Computed values

When hexagonal hafnium sulfide HfS2 (space group P6_3/mmc) is calculated with rev-vdW-DF2, the V/N is 21.9 Å^3/atom.
We ran r2SCAN+D3(BJ) on monoclinic C8H20AsLiO4 (space group C2/c) (remark: doubtful: two programs disagree under rVV10) and found that its V/N is 8.9 Å^3/atom.
We ran PET-MAD-S 1.6 (machine-learned potential) on orthorhombic gallium scandium nitride GaSc2N3 (space group Amm2) and found that its V/N is 12.6 Å^3/atom.
We ran HSE06 on SnO2 (space group Fd-3m) (-3.6% uniaxial strain along [110]) and found that its V/N is 14.5 Å^3/atom. In experiments on unstrained SnO2 (P42/mnm), the volume is 11.91 Å³/atom (diffraction).